{"compound": "GaGe3C3N", "space_group": "Pm, no. 6", "method": "PET-OMat-S (machine-learned potential)", "volume per atom [Å3/atom]": 12.1}
{"compound": "BaBi2S4", "space_group": "R-3m", "method": "DFT-LDA", "volume per atom [Å3/atom]": 26.3}
{"compound": "Pb2Zn5S5Te2", "space_group": "R3m, no. 160", "method": "r²SCAN", "volume per atom [Å3/atom]": 25.9}
{"compound": "Hf2SnSe6", "space_group": "R-3, no. 148", "method": "r2SCAN+D3(BJ)", "volume per atom [Å3/atom]": 25.9}
{"compound": "Mg2HgZnS4", "space_group": "R3m", "method": "r²SCAN", "volume per atom [Å3/atom]": 22.7}
{"compound": "P2Se", "space_group": "C2/m, no. 12", "method": "rVV10", "volume per atom [Å3/atom]": 24.2}
{"compound": "Ga4TeSeS2", "space_group": "Cm, no. 8", "method": "DFT-LDA", "volume per atom [Å3/atom]": 23.9}
{"compound": "Cu3AsSe4", "space_group": "I-42m, no. 121", "system": "+1.6% uniaxial strain parallel to [001]", "method": "PET-OMAD-S (machine-learned potential)", "volume per atom [Å3/atom]": 21.0}
{"compound": "CuAl2-type diiron boride", "method": "HSEsol", "volume per atom [Å3/atom]": 9.2, "experiment": "volume = 9.24 Å³/atom (diffraction)"}
{"compound": "Ti2WAl3", "space_group": "P2/m, no. 10", "method": "AM05", "volume per atom [Å3/atom]": 15.3}
{"compound": "Cd2Hg2SeS3", "space_group": "C2, no. 5", "method": "MACE-MPA-0+D3(BJ) (machine-learned potential)", "volume per atom [Å3/atom]": 26.5}
{"compound": "Mg2RuGa3", "space_group": "R-3m, no. 166", "system": "(0001) in-plane biaxial strain of -2%", "method": "GGA-PBEsol", "volume per atom [Å3/atom]": 15.8}
{"compound": "TiS2 (titanium disulfide)", "space_group": "Pca21, no. 29", "method": "AM05", "volume per atom [Å3/atom]": 16.7, "experiment": "TiS2 (C2/m): volume = 39.12 Å³/atom (diffraction)"}
{"compound": "Sc4Al3GaO12", "space_group": "P-1, no. 2", "method": "GGA-PBEsol", "volume per atom [Å3/atom]": 9.4}
{"compound": "Ni3ZnC", "space_group": "Pm-3m, no. 221", "method": "GGA-PBEsol", "volume per atom [Å3/atom]": 10.3}
{"compound": "Au3SF2", "space_group": "Immm, no. 71", "system": "+1.6% uniaxial strain parallel to [100]", "method": "r2SCAN+D3(BJ)-ATM", "volume per atom [Å3/atom]": 16.8}
{"compound": "CdZn4S3Te2", "space_group": "R3m, no. 160", "method": "HSE", "volume per atom [Å3/atom]": 24.6}
{"compound": "CsRbCaThSe4", "space_group": "P2/m, no. 10", "method": "PET-MAD-S 1.6+D3(BJ) (machine-learned potential)", "volume per atom [Å3/atom]": 32.9}
{"compound": "Zr2CuPdAl2", "space_group": "C2/m, no. 12", "method": "DFT-LDA", "remark": "doubtful", "volume per atom [Å3/atom]": 15.9}
{"compound": "Fr6H2BrCl3", "space_group": "Cm", "method": "HSE", "volume per atom [Å3/atom]": 43.9}
{"compound": "LaAgGa6", "space_group": "P4/mmm, no. 123", "method": "optB88-vdW", "volume per atom [Å3/atom]": 20.8}
{"compound": "inverse Heusler Mn2FeAl", "space_group": "F-43m", "method": "MACE-MPA-0 (machine-learned potential)", "volume per atom [Å3/atom]": 11.9}
{"compound": "Cd4SSe2Te", "space_group": "P-4m2", "system": "at 4 GPa", "method": "HSE", "volume per atom [Å3/atom]": 27.6}
{"compound": "TiSi3C4", "space_group": "Pmm2, no. 25", "system": "(001) in-plane biaxial strain of +0.5%", "method": "DFT-LDA", "volume per atom [Å3/atom]": 10.7}